First-principles data

H8PNF2 (space group F-43m) / r²SCAN (remark: doubtful: two programs disagree under PBEsol) / static permittivity 27.4
Cu2InScSe3S (space group P1) / r²SCAN (remark: doubtful) / static permittivity 11.3
CsRbOsO2F4 (space group Cm) / r²SCAN / static permittivity 8.0
scandium silver selenide (ScAgSe2) (space group R3m), [0001] axis strained by +3%, remaining dimensions unchanged / GGA-PBEsol (remark: doubtful) / static permittivity 20.8
CsK2Al3Bi3H3 (space group R3) / GGA-PBEsol (remark: doubtful) / static permittivity 13.4
YLuPSbO8 (space group I-4m2) / GGA-PBEsol / static permittivity 14.3
aluminum selenide (Al2Se5) (space group I4/m) / GGA-PBEsol / static permittivity 19.9
ZnIn3AsS4 (space group P1) / r2SCAN+D4 / static permittivity 9.9
tetragonal yttrium niobate, biaxially strained by +2.4% in the (001) plane, cell otherwise fixed / GGA-PBEsol / static permittivity 19.8
Rb3AuC4N4 (space group R3c) / GGA-PBEsol / static permittivity 6.6
rubidium actinium lanthanum selenide (Rb2AcLaSe4) (space group P2/m), at the lattice parameters of K2AcLaSe4 / GGA-PBEsol / static permittivity 11.5
SrHfO3 (space group Cmcm), -2% biaxial strain in the (001) plane / r²SCAN / static permittivity 34.3 [experiment: unstrained SrHfO3 (Pnma): static permittivity 28 (single crystal)]
Mg3ZnTe4 (space group P-43m), +3% biaxial strain in the (111) plane / GGA-PBEsol / static permittivity 9.2
Ag2Sc2S3Se (space group C2), biaxially strained by +2% in the (001) plane, cell otherwise fixed / r²SCAN / static permittivity 9.3
scheelite-type yttrium orthovanadate / LDA / static permittivity 15.7 [experiment: YVO4 (I41/amd): static permittivity 11.03 (polycrystal, microwave TE01δ resonator)]
scandium tin oxide (Sc4SnO8) (space group C2/m) / GGA-PBEsol / static permittivity 15.6